Ba3PtPd4Au4 intermetallic (space group C2/m, monoclinic), 1 + 1 superlattice by DFT (r2SCAN) → mean interatomic distance between palladium and its 6 nearest neighbouring atoms 2.831 Å, mean interatomic distance between gold and its 6 nearest neighbouring atoms 2.822 Å
TaWRu4In2 (space group R-3m), 1 + 1 superlattice by DFT (PBEsol) → E_f -0.08 eV atom⁻¹
MgCdTeSe (space group Cm, monoclinic), 2 + 2 superlattice by AM05 (remark: doubtful: it includes the strain energy of another functional's geometry) → E_f -0.68 eV atom⁻¹
rutile GeO2 (space group P42/mnm, tetragonal) by hybrid DFT (HSE06) → theoretical band gap 3.69 eV [experiment: band gap = 4.68 eV (rutile)]
Ta2WFe intermetallic (space group P4/mmm, tetragonal) by EAM (force field) → average volume per atom 15.4 Å^3/atom
La2Lu2Si2O (space group I4/mmm) by hybrid DFT (HSE06) → average volume per atom 23.2 Å^3/atom
Zn4Ga2MgAl (space group C2/m), 1 + 1 superlattice by DFT (PBEsol) → theoretical band gap 0.00 eV
NiIrGe2 (space group Pmc21), 1 + 1 superlattice by LAK → R(589 nm) 48.22 %, optical constant n at 589 nm 3.439, extinction coefficient at 589 nm 2.620, optical constant n at 193 nm 1.783, extinction coefficient at 193 nm 2.501
rock-salt ZrN (space group Fm-3m, cubic) by vdW-DF3-opt2 → average volume per atom 12.0 Å^3/atom [experiment: volume = 11.99 Å³/atom (diffraction)]
NaLiPbGeBr6 (space group R3) by PET-OMat-S (machine-learned potential) → Hill-averaged shear modulus GH 4.22 GPa, aggregate Young's modulus Y (VRH) 10.31 GPa, C11 15.06 GPa, C12 6.58 GPa, C13 2.72 GPa, C33 6.96 GPa
HfAuGeSi (space group P4/nmm, tetragonal) by DFT (PBEsol) → R(589 nm) 60.61 %, optical constant n at 589 nm 3.607, extinction coefficient at 589 nm 3.925, optical constant n at 193 nm 1.510, extinction coefficient at 193 nm 2.477
A15 Ta3Ge (space group Pm-3n) by SCAN+rVV10 → mean density of states in a window of roughly ±0.4 eV centred on EF 0.892 states/eV per atom
WNbSe4 (space group P-6m2) by DFT-LDA (remark: doubtful: it includes the strain energy of another functional's geometry) → E_f -0.72 eV atom⁻¹
AgAuSnO2 (space group C2/c) by hybrid DFT (HSE06) → theoretical band gap 1.44 eV
manganese aluminum germanide MnAl2Ge (space group P63/mmc, hexagonal) by DFT-LDA → mean density of states in a window of roughly ±0.4 eV centred on EF 0.530 states/eV per atom
Mn4Al2InGa intermetallic (space group P4/mmm, tetragonal), 2 + 2 superlattice by rVV10 → average volume per atom 14.3 Å^3/atom
RuNi intermetallic (space group P4/nmm, tetragonal) by r2SCAN+rVV10 (remark: doubtful: it includes the strain energy of another functional's geometry) → E_f 0.15 eV atom⁻¹
CaMgZn2O2S2 (space group P3m1, trigonal), 1 + 1 superlattice by sX-LDA → theoretical band gap 2.69 eV
vanadium molybdenum germanide VMoGe4 (space group Cmme, orthorhombic), 2 + 2 superlattice by DFT (PBEsol) → bulk elastic modulus 164 GPa
YGaGe (space group P2/m), 1 + 1 superlattice by vdW-DF-cx → mean density of states in a window of roughly ±0.4 eV centred on EF 0.375 states/eV per atom
Pd4Ag2AlGa intermetallic (space group Pmmm, orthorhombic), 1 + 1 superlattice by DFT (PBEsol) → E_f -0.54 eV atom⁻¹
Sr2Pt4SnGeSi2 (space group P-4m2), 1 + 1 superlattice by PET-MAD-S 1.6 (machine-learned potential) → Hill-averaged shear modulus GH 33.61 GPa, aggregate Young's modulus Y (VRH) 91.67 GPa, ω_max(Γ) of the simulation cell 349.5 cm⁻¹, Poisson's ratio (Hill) 0.363, aggregate compressional wave velocity VP 3.941 km s⁻¹, polycrystalline transverse sound velocity 1.825 km s⁻¹
Ti6NbMoCu4 intermetallic (space group Pmmm, orthorhombic), 2 + 2 superlattice by hybrid DFT (HSE06) → total magnetic moment per atom 0.31 Bohr magnetons per atom
Zr3SiB (space group Cmcm, orthorhombic) by DFT (PBEsol) → E_f -0.67 eV atom⁻¹